DFT results

LDA gives B$_2$NP (No. 160) (biaxial ε$_∥$ = +2%, (0001) plane) a strain energy E$_s$ of 11.09 meV/atom and a mean in-plane stress σ$_∥$ (positive = tensile) of 9.950 GPa.
MACE-MPA-0 (machine-learned potential) predicts that InGa$_2$Sb$_3$ (No. 146) has a Hill shear modulus of 23.41 GPa, a VRH-averaged elastic modulus E of 60.03 GPa, an elastic tensor component C$_{11}$ of 78.21 GPa, an elastic tensor component C$_{12}$ of 34.88 GPa, an elastic tensor component C$_{13}$ of 23.93 GPa and an elastic tensor component C$_{33}$ of 91.20 GPa.
r²SCAN predicts that ordered K$_{0.5}$Na$_{0.5}$AlTe$_2$ (No. 97) (+1.5% strain applied along the [001] axis) has a lowest ω$_{opt}$(Γ) (< 0 if imaginary) of 21.83 1/cm.
MACE-MPA-0 (machine-learned potential) predicts that MgZn$_6$O$_7$ (No. 12) has a bulk modulus of 176 GPa.
Experimentally, LiH2N (I-4) has a volume of 8.13 Å³/atom (diffraction). PBE+D3 gives LiH$_2$N (No. 82) a V/N of 7.7 Å3/atom.
LDA predicts that Nb$_2$S$_5$ (No. 12) (remark: doubtful: it includes the strain energy of another functional's geometry) has an E$_f$ of -0.66 eV/atom.
optB88-vdW predicts that Hf2TaC3 (C2/m) has an average DOS within approximately ±0.4 eV of the Fermi level of 0.233 states/eV per atom.
GGA-PBEsol gives nickel monoaluminide (No. 62) an average DOS within approximately ±0.2 eV of the Fermi level of 0.372 states/eV per atom.
GGA-PBE gives BC$_2$N (No. 25) a V/N of 5.9 Å3/atom.
GGA-PBE gives thortveitite-type magnesium pyroarsenate a smallest first-neighbour distance of arsenic of 1.705 Å and a distance from arsenic to the furthest atom in its first coordination sphere of 1.742 Å.
r²SCAN gives C15 HfW2 (Fd-3m) an average DOS within approximately ±0.2 eV of the Fermi level of 0.366 states/eV per atom.
Measurements on unstrained MnSiN2 (Pna21) find a volume of 10.83 Å³/atom (diffraction). GGA-PBEsol gives manganese silicon nitride (No. 8) (-1.5% strain applied along the [001] axis) a V/N of 9.4 Å3/atom.
optB88-vdW predicts that TiSnSe4 (P2/m) (-3% biaxial strain in the (100) plane) has a computed bandgap of 0.00 eV.
r²SCAN predicts that TiRuTe (No. 216) has a V/N of 19.0 Å3/atom.
PET-MAD-S 1.6 (machine-learned potential) predicts that HgSnSeTe (No. 123) has a bulk modulus of 51 GPa.
PBE+D3(BJ) gives Ge$_3$Se$_2$S$_4$ (No. 2) (remark: doubtful: the gap is so narrow that the bands may be inverted) an average electron effective mass of 0.28 m₀.